* Ge1 Ir1 La1 (P4/nmm): HSE (remark: doubtful) theoretical E_g^dir 0.680 eV
* GaAlB2N4 (R3m), at 9 GPa: LAK theoretical E_g^dir 4.582 eV
* Cs2PbCl2At2 (I4/mmm): LDA+SOC theoretical E_g^dir 1.279 eV
* SnH4 (C2/c), at 1 GPa: DD-RSH-CAM theoretical E_g^dir 7.705 eV
* SrAgP (P63/mmc), on the lattice of BaAgP: HSE theoretical E_g^dir 0.424 eV
* Ca2AuN (R3m): evGW0@r2SCAN theoretical E_g^dir 0.981 eV
* As4 Ge1 S1 Te6 (P-3m1): HSE03 theoretical E_g^dir 0.530 eV
* hexagonal ZnTe (P63mc), ε_biax = +3% in the (11-20) plane, all other strains zero: GGA-PBEsol theoretical E_g^dir 0.877 eV; vs expt.: ZnTe (P63mc): band gap 2.3 eV (nanostructure, micro-photoluminescence of single nanowires at room temperature)
* wurtzite ZnS, biaxially strained by +2% in the (10-10) plane: MS2 theoretical E_g^dir 2.333 eV; vs expt.: unstrained ZnS (2H, P63mc): band gap 3.91 eV (2 K, gap at Gamma)
* Mg1 O3 Zn2 (I4/mmm), biaxially strained by +2.25% in the (001) plane: WC theoretical E_g^dir 2.519 eV; vs expt.: Mg1 O3 Zn2 (alloy, P63mc): band gap 3.99 eV (film, optical transmission)
* Hg3 Mg1 S4 (P3m1), +4.5% shear deformation between [1-100] and [0001]: PBEsol0 theoretical E_g^dir 1.543 eV
* 4H-SnS2, under 3 GPa: HSE06+D3(BJ) theoretical E_g^dir 2.279 eV; vs expt.: SnS2 (P-3m1) at ambient pressure: smallest direct gap 2.88 eV (optical measurement)
* Ga2 Ru1 (Fddd), under 6 GPa: MGGAC theoretical E_g^dir 1.159 eV
* thortveitite-type Sc2Ge2O7, biaxially strained by -1.5% in the (100) plane: AM05 theoretical E_g^dir 4.550 eV
* Bi1 In1 O4 (Cmcm): PBEsol+D3 theoretical E_g^dir 0.224 eV
* Ga2 In2 Se3 Te1 (Cm), biaxially strained by -1% in the (100) plane: HSE06+D3(BJ) theoretical E_g^dir 1.385 eV, E_strain 1.756 meV/atom, avg. in-plane stress (+ = tension) -1.058 GPa
* C1 Lu2 N2 O2 (P-3m1): GGA-PBEsol theoretical E_g^dir 3.759 eV
* Al1 Bi1 O3 (C2/m), biaxially strained by +2% in the (001) plane: HSE theoretical E_g^dir 4.430 eV, E_strain 5.286 meV/atom, avg. in-plane stress (+ = tension) 3.486 GPa
* As2O2S (C2/c): GGA-PBEsol theoretical E_g^dir 1.680 eV
* Hf1 Li1 Pt1 Tl1 (F-43m): r²SCAN theoretical E_g^dir 1.966 eV
* Ge1 S2 (Pnnm): r²SCAN theoretical E_g^dir 0.778 eV
* Ba1 O3 Si1 (P212121): LDA theoretical E_g^dir 4.668 eV
* Ba1 Li2 O4 Ti1 (I-42m): DD-RSH-CAM theoretical E_g^dir 7.876 eV
* Cd2 P4 Si1 Sn1 (I-4), biaxially strained by -2.4% in the (110) plane: HSE theoretical E_g^dir 1.979 eV
* F1 Li2 Rb1 Te1 (P4/mmm): HSE theoretical E_g^dir 2.435 eV
* delafossite CuGaO2 (R-3m), at 2.5 GPa: PBEsol+D3 theoretical E_g^dir 1.696 eV; vs expt.: CuGaO2 (Pna21) at ambient pressure: band gap 1.47 eV (powder, diffuse reflectance absorption edge)
* Cd2 Se5 Zn3 (R3m), with the lattice vectors of Cd2Zn3S5: r2SCANh theoretical E_g^dir 2.151 eV
* Cl6 Cs1 Na1 Sr2 (R3): SCAN theoretical E_g^dir 5.743 eV
* Cd1 Ge1 O4 Sn1 Zn1 (Pm), +1.5% shear deformation between [010] and [001]: optB86b-vdW theoretical E_g^dir 0.732 eV
* In3AlP4 (I-42m), -2.4% biaxial strain in the (100) plane: r²SCAN theoretical E_g^dir 1.710 eV; vs expt.: In3AlP4 (alloy, P63mc): band gap 2.05 eV (nanostructure, 300 K, cathodoluminescence)
* Pt4 S3 Se3 Te2 (P3m1): HSEsol theoretical E_g^dir 1.253 eV
* Ag1 Lu1 O1 S1 (Cmme), with the lattice vectors of LuAuOS: r2SCAN+D3(BJ) theoretical E_g^dir 1.640 eV